Computed values

compound  space group  functional  remark  volume [Å³ per atom]  measured
Ag2Mo2O7  P-1  B3LYP  it relaxed far from the starting structure  15.4  volume 13.37 Å³/atom (diffraction)
ZnCs2Ge3S8  P21/c  optB86b-vdW  it relaxed far from the starting structure  27.0  volume 27.55 Å³/atom (293 K, diffraction)